Calculated properties

## Li2PdSb (space group F-43m)
DFT (LDA) results
bulk modulus K: 83 GPa

## N2TaV (space group Imm2)
SevenNet-0 (machine-learned potential) results
bulk modulus K: 329 GPa

## B1 PbTe
DFT-PBEsol results
bulk modulus K: 45 GPa
experiment: bulk modulus = 38.9 GPa (6-coordinated)

## fcc La (space group Fm-3m)
vdW-DF2 results
bulk modulus K: 28 GPa
experiment: bulk modulus = 23.1 GPa (fcc)

## GaP
DFT-PBEsol results
bulk modulus K: 86 GPa
experiment: bulk modulus = 88 GPa (zincblende)

## HNSr2 (space group R-3m)
DFT-PBEsol results
bulk modulus K: 44 GPa

## HfN3Zr2 (space group P-3m1)
DFT-PBEsol results
bulk modulus K: 273 GPa

## AgMg2Rh (space group Fm-3m)
DFT (LDA) results
bulk modulus K: 110 GPa

## L12 Ir3Nb
DFT-PBEsol results
bulk modulus K: 349 GPa

## B1 AsSc
DFT-r2SCAN results
bulk modulus K: 92 GPa

## rock-salt LaSe
DFT-PBEsol results
bulk modulus K: 78 GPa
experiment: bulk modulus = 74 GPa (powder, synchrotron X-ray diffraction in a diamond anvil cell)

## CsLaS2 (space group R-3m)
DFT-PBEsol results
bulk modulus K: 41 GPa

## NaCl-type HK
DFT-PBE results
bulk modulus K: 14 GPa
experiment: bulk modulus = 15.6 GPa (powder, high-pressure X-ray diffraction)

## AlIn2NP2 (space group Imm2)
SevenNet-l3i5 (machine-learned potential) results
bulk modulus K: 82 GPa

## K2MgZnF6 (space group Fm-3m)
DFT-PBEsol results
bulk modulus K: 77 GPa

## CdMgSe2 (space group P3m1)
DFT-PBEsol results
bulk modulus K: 49 GPa